Simulation summary

When Rh$_{7}$Ge (space group No. 25) is calculated with MACE-MPA-0 (machine-learned potential), the lowest optical phonon at the zone centre (negative if imaginary) is 74.93 cm⁻¹.

We ran DFT (LDA) on MgZnO$_{2}$ (space group No. 33) and found that its volume is 11.6 Å³ per atom.

We ran PET-OMat-S (machine-learned potential) on TiCr$_{5}$Ga$_{2}$ (space group No. 115) ([100] axis strained uniaxially by +1.5%) and found that its energy relative to the unstrained cell is 2.130 meV/atom and its uniaxial stress, positive in tension is 3.510 GPa.

We ran PBEsol+DMFT on PbCrF6 (space group R-3m) and found that its largest lasting moment of a d shell in the paramagnet is 1.958 μB and its largest instantaneous moment of a d shell is 2.204 μB.

We ran DFT (r2SCAN) on Pb2Mg2SSe3 (space group P4mm) (+3% biaxial strain in the (110) plane) and found that its hole mass (harmonic mean over directions) is 0.280 m_e, its energy relative to the unstrained cell is 13.91 meV/atom and its mean in-plane stress, positive in tension is 2.644 GPa.

We ran HSEsol on AsS$_{2}$ (space group No. 194) and found that its computed band gap is 0.00 eV.

When Ca$_{3}$SiO$_{5}$ (space group No. 140) is calculated with rigid-ion Morse (force field), the shear modulus (Hill average) is 54.61 GPa, the Young's modulus (Hill average) is 138.0 GPa, the elastic constant C11 is 150.9 GPa, the elastic constant C12 is 56.12 GPa, the elastic constant C13 is 74.17 GPa and the elastic constant C33 is 169.0 GPa. Experiment gives Ca3SiO5 (phase not stated) a Young's modulus of 135 GPa.

When MgTe (space group No. 160) is calculated with DFT-PBEsol, the shear modulus (Hill average) is 11.31 GPa, the Young's modulus (Hill average) is 30.73 GPa, the elastic constant C11 is 52.70 GPa, the elastic constant C12 is 30.21 GPa and the elastic constant C13 is 25.80 GPa.

We ran N12 on VCr$_{2}$InB$_{4}$ (space group No. 47) and found that its formation energy is -0.57 eV per atom.

We ran rVV10 on Cd4AtI7 (space group Cm) (remark: doubtful) and found that its hole mass (harmonic mean over directions) is 0.769 m_e.

We ran MACE-MPA-0+D3(BJ) (machine-learned potential) on LiZrRhSi (space group No. 216) and found that its lowest optical phonon at the zone centre (negative if imaginary) is 183.9 cm⁻¹.

We ran HSE06+D3 on C8H24In2N2 (space group P21/c) and found that its computed smallest direct gap is 5.671 eV.

When CrF$_{5}$ (space group No. 12) (constrained to the MoF$_{5}$ lattice) is calculated with r2SCAN+D3(BJ), the magnetic moment is 0.17 μB per atom.

We ran PBEsol+DMFT on Nb$_{3}$Al (space group No. 123) (+4.5% [110]/[001] shear strain) and found that its computed band gap is 0.00 eV. When unstrained Nb3Al (Pm-3n) is measured, the band gap is 0 eV (a metal, no gap).

When LiInPb$_{2}$O$_{6}$ (space group No. 162) is calculated with MACE-MPA-0 (machine-learned potential), the lowest optical phonon at the zone centre (negative if imaginary) is 47.37 cm⁻¹.

When Ga$_{2}$Te$_{5}$ (space group No. 36) ([100] axis strained uniaxially by -0.8%) is calculated with HSE06+D3, the computed smallest direct gap is 1.484 eV. Experimentally, Ga2Te5 (I4/m) has a smallest direct gap of 1.36 eV (film, optical absorption corrected for scattering).